Calculations on ordered La3SbSe1.5S0.5 in C2 with BLYP (remark: doubtful: it includes the strain energy of another functional's geometry) yield an energy of formation of -1.83 eV/atom.
With PET-OMat-S (machine-learned potential), we obtain for Ir2Nb in I41/amd a volume of 16.3 Å³/atom.
With PET-MAD-S 1.6 (machine-learned potential), we obtain for AuGaSe2 in I-42d an energy of formation of -0.37 eV/atom.
With HSE, we obtain for BaPbLu4O8 in Amm2 (+1.5% biaxial strain in the (001) plane) a calculated smallest direct gap of 4.194 eV.
With HSE, we obtain for Br4Rb2Se in I4/mmm a lattice constant a of 7.779 Å, a lattice constant c of 9.241 Å, a density of 3.382 g/cm³ and a mean distance to the nearest neighbour of 2.884 Å.
With GGA-PBEsol, we obtain for SnGe3 in R-3m (+2% uniaxial strain along [11-20]) (remark: without LO-TO splitting) a top optical phonon of 263 cm-1.
With r²SCAN, we obtain for CdCu2Se4Si in Pmn21 (ε_[010] = +3%, uniaxial) an energy relative to the unstrained cell of 4.174 meV/atom and a uniaxial stress, positive in tension of 1.995 GPa.
With HSE, we obtain for Al2C3Cr6Ga in C2/m (remark: doubtful) a volume of 12.7 Å³/atom.
With GGA-PBEsol, we obtain for BaPt2Zn2 in I4/mmm (at a pressure of 3 GPa) a density of states within about 0.2 eV of the Fermi level of 0.379 states/eV per atom.
Calculations on ordered Hf0.5Ti0.5Nb4 in Cmmm (+3% equibiaxial strain in (010)) with r²SCAN yield a volume of 18.5 Å³/atom.
Calculations on Mn3V2 in I4/mmm (lattice fixed to that of V2Ru3) with AM05 (remark: doubtful) yield a net moment of 0.45 μB/atom.
With RS-DDH+SOC, we obtain for Cs2PdS2 in Immm a calculated band gap of 2.52 eV.
With GGA-PBEsol, we obtain for CsNO2 in Amm2 a bulk modulus of 17 GPa.
With r²SCAN, we obtain for L21 Ru2SnZr (+0.5% equibiaxial strain in (001)) a density of 10.21 g/cm³, a mean distance to the nearest neighbour of 2.792 Å, a shortest distance from Zr to its first shell of neighbours of 2.792 Å, a longest distance from Zr to its first shell of neighbours of 2.792 Å and a strain normal to the (001) plane of -0.355 %.
Calculations on ordered Si0.5Sn0.5 in Cm (at a pressure of 1.5 GPa) with HSEsol yield a volume of 25.6 Å³/atom.
Calculations on Ti2MoAl5 in Pmm2 with GGA-PBEsol yield a lowest optical phonon at the zone centre (negative if imaginary) of 164.2 cm⁻¹, an electron-phonon coupling constant λ of 0.608 and an electrons' mean free path at 300 K of 3.985 nm.
Calculations on MgZn3O4 in Cmmm (-1.6% uniaxial strain along [100]) with HSE yield a calculated band gap of 3.18 eV. As measured, Mg0.25Zn0.75O (alloy, wurtzite, P63mc) has a band gap of 3.8 eV (film, 300 K, optical absorption).
Calculations on AgNiY2 in Amm2 with PET-OMat-S (machine-learned potential) yield a bulk modulus of 70 GPa.
Calculations on Ag2Cs2HfS4 in C222 with rev-vdW-DF2 yield an energy of formation of -1.21 eV/atom.
Calculations on InZn2Zr in I-4m2 with MACE-MPA-0 (machine-learned potential) (remark: without LO-TO splitting) yield a top optical phonon of 170 cm-1.
Calculations on BaMgSe2 in P4/mmm with BLYP (remark: doubtful: it includes the strain energy of another functional's geometry) yield an energy of mixing from MgSe and BaSe in the Fm-3m structure of 279.7 meV/atom.
Calculations on F4FeLi in Cmmm with r²SCAN (remark: doubtful) yield a hole mass (harmonic mean over directions) of 1.970 m_e.
Calculations on Au2LaNbTa in I-4m2 with PET-OMAD-S (machine-learned potential) yield a lowest optical phonon at the zone centre (negative if imaginary) of 40.25 cm⁻¹.
With r²SCAN, we obtain for FLaS in P63/mmc a volume of 19.6 Å³/atom. Measurements on FLaS (P4/nmm) find a volume of 19.09 Å³/atom (diffraction).
With EAM (force field), we obtain for Ag4Al in Immm a lowest optical phonon at the zone centre (negative if imaginary) of 52.48 cm⁻¹.
With rVV10, we obtain for S3SeSnV in Pm a density of states within about 0.2 eV of the Fermi level of 0.487 states/eV per atom, a spin polarisation near the Fermi level of 51.97 % and a largest spin moment on one atom of 0.794 μB.
With PET-OMat-S (machine-learned potential), we obtain for CaZn5P4 in P-3m1 an elastic constant C11 of 59.28 GPa, an elastic constant C12 of 123.9 GPa, an elastic constant C13 of 34.33 GPa, an elastic constant C33 of 117.2 GPa and an elastic constant C44 of -120.2 GPa.
Calculations on Sn2Se2S in Pm with rVV10 yield an energy of formation of -0.41 eV/atom.
Calculations on ordered LaPtI0.25Br0.75 in Cm with r2SCAN+D3(BJ) yield a volume of 30.3 Å³/atom.
With HSE, we obtain for Au4GaIn2La2Zn in C222 an energy of formation of -0.64 eV/atom.
Calculations on InPdPt in C2/m with HSE yield a bulk modulus of 165 GPa.
With LDA+U, we obtain for AlAsO4 in F-43m a mean electron mass of 0.52 m_e.